First-principles data

[HSE06 hybrid DFT] La2BiO2 (I4/mmm), -0.8% biaxial strain in the (001) plane: density of states within about 0.2 eV of the Fermi energy = 0.122 states/eV per atom, strain energy E_s = 1.346 meV atom⁻¹, average in-plane stress (σ_xx + σ_yy)/2 (tensile > 0) = -1.172 GPa
[GGA-PBEsol] MgS4SiZn (Imma, no. 74): aggregate compressional wave velocity V_P = 6.526 km s⁻¹, transverse wave speed c_T in a polycrystalline solid = 3.435 km s⁻¹, Debye characteristic temperature from elastic data = 436.1 K
[HSE12s] Na4In2PSb (Amm2): theoretical bandgap = 0.00 eV
[GGA-PBEsol] CdTe4Zn3 (P-4m2, no. 115), ε_biax = +1.6% in the (001) plane: average volume per atom = 29.8 Å³ per atom
[MS-PBEl] wurtzite ZnS (P63mc), +2.4% uniaxial strain along [11-20]: average volume per atom = 20.3 Å³ per atom [experiment: unstrained ZnS (P63mc): volume 19.81 Å³/atom (diffraction)]
[HSE06 hybrid DFT] Cu4SSe7Sn2Zn2 (P1, no. 1) (remark: doubtful: it includes the strain energy of another functional's geometry): Cu2ZnSnS4–Cu2ZnSnSe4 mixing energy (Pmn21 endmembers as reference) = 3.407 meV atom⁻¹
[r2SCAN meta-GGA] Fe3GaZn2 (P6/mmm, no. 191) (remark: not the ground state): density of states within about 0.4 eV of the Fermi energy = 0.806 states/eV per atom, highest zone-center phonon frequency of the computed cell = 320.0 cm⁻¹, highest spin magnetic moment among all atomic sites = 2.555 μB
[r2SCAN meta-GGA] silicon(IV) selenide (C2221, no. 20) (remark: without LO-TO splitting): top zone-centre optical mode = 459 cm⁻¹ [experiment: SiSe2 (bulk chain structure of edge-sharing tetrahedra, Ibam): highest zone-centre phonon 515 cm⁻¹ (Raman)]
[r2SCAN meta-GGA] InN3Sc2 (Immm, no. 71), +2% uniaxial strain parallel to [100]: longest Sc bond length in the first coordination shell = 2.308 Å, mean strain normal to the load axis = -0.402 %
[mBEEF] FeInZr2 (P4/mmm, no. 123) (remark: doubtful: it relaxed to a cell whose proportions differ from the given one's by over 8%): average volume per atom = 19.3 Å³ per atom
[DFT-LDA] elpasolite Br6Cs2NaSc: theoretical bandgap = 3.02 eV
[GGA-PBEsol] AlCsTe2 (C2/c, no. 15): average volume per atom = 39.5 Å³ per atom